Calculated properties

Compound  Space group  Case  Theory  Remark  Calculated smallest direct gap [eV]  measured
h-BN  -  (0001) in-plane biaxial strain of +3%, no out-of-plane cell relaxation  GW (G₀W₀@PBE)  -  4.764  BN (hexagonal (h-BN), P63/mmc): smallest direct gap 6.45 eV (film, doped, 300 K, photocurrent excitation spectroscopy)
ZrTiSe4  Pmmn  -  HSEsol  doubtful: the step to a band edge, which was taken from another method's bands, may not hold here  0.943  -
PtZrS4  C2/m  biaxial ε∥ = +0.75%, (100) plane  HSE06@PBE  -  1.566  -
CdZnO2  P3m1  -  HSE06  -  1.449  -